Calculated properties

MoP (P6_3/mmc, No. 194), +2% isotropic strain within the (0001) plane by PBEsol (remark: without LO-TO splitting) → highest zone-center phonon 450 cm⁻¹; vs observed: unstrained MoP (P-6m2): highest zone-centre phonon = 409 cm⁻¹ (single crystal, Raman at room temperature)